Calculations on β-AgMgSb with PBEsol+D3(BJ) yield a DOS within ~0.2 eV of E_F of 0.150 states/eV per atom.

Calculations on NbMoVS6 (space group Cm) with DFT (LDA) yield a DOS within ~0.2 eV of E_F of 0.429 states/eV per atom.

Calculations on Zr2VB4 (space group Immm) (-1.2% biaxial strain in the (001) plane) with DFT-r2SCAN yield a DOS within ~0.2 eV of E_F of 0.395 states/eV per atom, an E_strained − E_unstrained of 3.732 meV atom⁻¹ and a mean biaxial stress (tension positive) of -4.662 GPa.

Calculations on Zr2CS MAX phase (space group P6_3/mmc) (ε_biax = +3% in the (10-10) plane, all other strains zero) with DFT-HSE06 yield a DOS within ~0.2 eV of E_F of 0.190 states/eV per atom.

With WC, we obtain for Al2CuNi (space group Cm) a DOS within ~0.2 eV of E_F of 0.233 states/eV per atom and an average Fermi velocity of 8.295 10⁵ m/s.

With r2SCAN+SOC, we obtain for PtTi6As2 (space group P-62m) a DOS within ~0.2 eV of E_F of 0.719 states/eV per atom.

Calculations on LuHfN (space group P-6m2) with rMS-RPBEl yield a DOS within ~0.2 eV of E_F of 0.376 states/eV per atom.

With HISS, we obtain for Be4ZrTi (space group Immm) (+1% biaxial strain in the (001) plane, other dimensions held) a DOS within ~0.2 eV of E_F of 0.368 states/eV per atom.

With DFT-r2SCAN, we obtain for NbCo4Ag (space group F-43m) a DOS within ~0.2 eV of E_F of 1.023 states/eV per atom, a degree of spin polarisation around E_F of -58.71 % and a max. atomic spin moment m_s of 1.774 μ_B.

With r2SCAN+SOC, we obtain for Sn2Ag2CaBa (space group Imm2) a DOS within ~0.2 eV of E_F of 0.272 states/eV per atom.

With DFT-HSE06, we obtain for Rh3Ta4 (space group P6/mmm) a DOS within ~0.2 eV of E_F of 0.554 states/eV per atom.

With revTPSS, we obtain for CaTiIr2Ge (space group I-4m2) a DOS within ~0.2 eV of E_F of 0.652 states/eV per atom.

Calculations on ZnTi2N (space group P6_3/mmc) (-1.2% uniaxial deformation along [1-100]) with MS0 yield a DOS within ~0.2 eV of E_F of 0.502 states/eV per atom.

With r2SCAN+SOC, we obtain for Mo5Nb2Ta (space group I4/mmm) (ε_biax = -1.5% in the (001) plane, all other strains zero) a DOS within ~0.2 eV of E_F of 0.504 states/eV per atom, an E_strained − E_unstrained of 13.51 meV atom⁻¹ and a mean biaxial stress (tension positive) of -9.097 GPa.

With PBEsol+SOC, we obtain for Ni2Pt7 (space group P-31m) (under an applied pressure of 5 GPa) a DOS within ~0.2 eV of E_F of 1.631 states/eV per atom, a max. atomic spin moment m_s of 0.737 μ_B and a magnitude of the largest atomic orbital magnetic moment of 0.119 μ_B.

With AM05+SOC, we obtain for Al2ZnPtSr (space group I4mm) a DOS within ~0.2 eV of E_F of 0.528 states/eV per atom.

With r2SCAN+rVV10, we obtain for CaF2-type NiSi2 (under biaxial strain of -2.25% in the (110) plane) a DOS within ~0.2 eV of E_F of 0.268 states/eV per atom, an average Fermi velocity of 6.387 10⁵ m/s, a polarization-averaged intraband plasma energy of 5.412 eV, a directionally averaged resistivity–mean free path product of 13.59 10⁻¹⁶ Ω m², an E_strained − E_unstrained of 12.51 meV atom⁻¹ and a mean biaxial stress (tension positive) of -6.550 GPa. In experiments on unstrained NiSi2 (Fm-3m), the plasma energy is 4.6 eV (Drude fit to optical constants).

With HSE12+SOC, we obtain for Sr2TiAlO6 (space group Fm-3m) a DOS within ~0.2 eV of E_F of 0.310 states/eV per atom.

With DFT-PBEsol, we obtain for ZrAg (space group P-3m1) a DOS within ~0.2 eV of E_F of 0.884 states/eV per atom, a polarization-averaged intraband plasma energy of 4.520 eV, an intraband plasma frequency ω_p (E ∥ ab) of 4.795 eV, an intraband plasma frequency ω_p (E ∥ c) of 3.913 eV, a directionally averaged resistivity–mean free path product of 11.52 10⁻¹⁶ Ω m² and a product of resistivity and electron mean free path in the ab plane of 9.968 10⁻¹⁶ Ω m².

Calculations on SnGe2 (space group P-3m1) with rVV10 yield a DOS within ~0.2 eV of E_F of 0.064 states/eV per atom.

With SCAN, we obtain for AuCaSi (space group P4/nmm) a DOS within ~0.2 eV of E_F of 0.513 states/eV per atom.

With DFT-r2SCAN, we obtain for MnAuF6 (space group R-3) a DOS within ~0.2 eV of E_F of 0.460 states/eV per atom, a degree of spin polarisation around E_F of 100 % and a max. atomic spin moment m_s of 2.690 μ_B.

With DFT (LDA), we obtain for Al5N4As (space group Imm2) a DOS within ~0.2 eV of E_F of 0.092 states/eV per atom.

Calculations on SnNi2Zr2 (space group Cmmm) (under biaxial strain of +1.5% in the (010) plane) with HISS yield a DOS within ~0.2 eV of E_F of 0.441 states/eV per atom, an E_strained − E_unstrained of 6.499 meV atom⁻¹ and a mean biaxial stress (tension positive) of 3.760 GPa.